First-principles data

When Zr2LiTe2S (R-3m, rhombohedral) is calculated with DFT-HSE06, the calculated E_g is 0.00 eV.

When CuTlO (I-4m2, tetragonal) is calculated with DFT-HSE06, the calculated E_g is 1.45 eV.

When InNaSi2As4 (I-4, tetragonal) is calculated with DFT-HSE06, the calculated E_g is 0.89 eV.

We ran rev-vdW-DF2 on NF7C (R3m, rhombohedral) and found that its calculated E_g is 6.67 eV.

We ran DFT-HSE06 on lead dibromide (PbBr2) (P-62m, hexagonal) and found that its calculated E_g is 3.07 eV. When PbBr2 (Pnma) is measured, the band gap is 4.1 eV (8 K, two-photon excitation spectroscopy).

We ran DFT-HSE06 on zirconium oxide (ZrO2) (Pbcm, orthorhombic) and found that its calculated E_g is 5.49 eV. When ZrO2 (phase not stated) is measured, the band gap is 5.8 eV (gate oxide).

When molybdic oxide-II is calculated with DFT-HSE06, the calculated E_g is 3.32 eV. As measured, MoO3 (orthorhombic alpha-MoO3, Pnma) has a band gap of 3.2 eV.

When CuZrGeSb (P4/nmm, tetragonal) is calculated with DFT-PBE, the calculated E_g is 0.00 eV.

When Os3CsO9 (P6/mmm, hexagonal) is calculated with DFT-r2SCAN, the calculated E_g is 0.00 eV.

When aluminum orthovanadate (AlVO4) (Pc, monoclinic) is calculated with DFT-HSE06, the calculated E_g is 1.84 eV.

When indium telluride chloride (InTeCl) (Pmn2_1, orthorhombic) is calculated with HSE06+D3, the calculated E_g is 2.90 eV.

We ran vdW-DF3-opt2 on Zr(HPO3)2 (P-3m1) and found that its calculated E_g is 4.27 eV.

We ran DFT-HSE06 on KVW3O12 (P1) and found that its calculated E_g is 4.05 eV.

When monoclinic lanthanum orthoniobate (start: r²SCAN) is calculated with GW (G0W0 from r²SCAN), the calculated E_g is 5.83 eV. When it is measured, the band gap is 4.35 eV (monoclinic fergusonite, powder, UV-vis diffuse reflectance).

We ran DFT-HSE06 on ZnMgSbN3 (P2_1, monoclinic) and found that its calculated E_g is 2.17 eV.

We ran DFT-HSE06 on Be4CuAs3 (Ibca, orthorhombic) and found that its calculated E_g is 1.15 eV.

We ran r²SCAN+rVV10 on yttrium monocarbide (YC) (C2/m, monoclinic) and found that its calculated E_g is 0.00 eV.

When TmPtOS2Cl (P-3m1) is calculated with DFT-HSE06 (remark: 4f levels left out), the calculated E_g is 1.31 eV.

We ran HSE06+D3 on CaLiN (Pnma, orthorhombic) and found that its calculated E_g is 2.65 eV.

We ran DFT-HSE06 on silver sulfobromide (Ag3SBr) (Pm-3m, cubic) and found that its calculated E_g is 2.05 eV. Measurements on Ag3SBr (cubic anti-perovskite, Pm-3m) find a band gap of 0.97 eV (film, photothermal deflection spectroscopy).

When PaSbO4 (I4_1/amd, tetragonal) is calculated with DFT-r2SCAN, the calculated E_g is 1.77 eV.

We ran DFT-PBEsol on Cd3PdCa4 (Im-3m, cubic) and found that its calculated E_g is 0.00 eV.

We ran DFT-HSE06 on zinc chromate(VI) (ZnCrO4) (Cmcm, orthorhombic) and found that its calculated E_g is 3.38 eV.

When NiSi3P4 (P-43m) is calculated with DFT-HSE06, the calculated E_g is 1.05 eV.